Calculated properties

bismuth oxyselenide in No. 139, applied [001]–[100] shear of +2.25% | HISS+SOC | calculated bandgap energy 1.17 eV
Ge3In2Mg3 in No. 71 | WC | calculated bandgap energy 0.00 eV
CuPPt5 in No. 123 | DFT (LDA) | calculated bandgap energy 0.00 eV
In3Al2P2N2As in Pm, +3% uniaxial strain along [001] | DFT-HSE06 | calculated bandgap energy 0.00 eV
ZrS2 in P63mc, -1% biaxial strain in the (0001) plane | HSE06+D3 | calculated bandgap energy 1.83 eV; vs experimental value: unstrained ZrS2 (P-3m1): band gap = 1.82 eV
ZrVCu2Sn4 in P4mm, on the lattice of ZrVCu2Ge4 | DFT-HSE06 | calculated bandgap energy 0.00 eV
BrCsO6Pd in No. 149, +0.75% biaxial strain parallel to (11-20) | HLE17 | calculated bandgap energy 1.76 eV
Au3O6Y in No. 2, same cell size and shape as ScAu3O6 | DFT-HSE06 | calculated bandgap energy 2.65 eV
AlPtZr in No. 189 | DFT-HSE06 | calculated bandgap energy 0.00 eV
Ag2GeS3 in Cmc21 | GW (G0W0 from r²SCAN) | calculated bandgap energy 1.69 eV; vs experimental value: band gap = 1.98 eV (optical absorption edge)
AlB4N5 in I-4m2, -1% biaxial strain in the (100) plane | DFT (LDA) | calculated bandgap energy 3.12 eV
LiClF in I4/mmm | HSEsol | calculated bandgap energy 2.68 eV
SeBr3 in Cm, at 2 GPa | rev-vdW-DF2 | calculated bandgap energy 1.26 eV
FeMnNbSc in No. 131 | PBEsol+DMFT | calculated bandgap energy 0.00 eV
C3OTi4 in No. 65 | DFT-r2SCAN | calculated bandgap energy 0.00 eV
dimercury sulfate in No. 13, -2.4% axial strain along [010] at fixed cross-section | r²SCAN+D3(BJ) | calculated bandgap energy 2.29 eV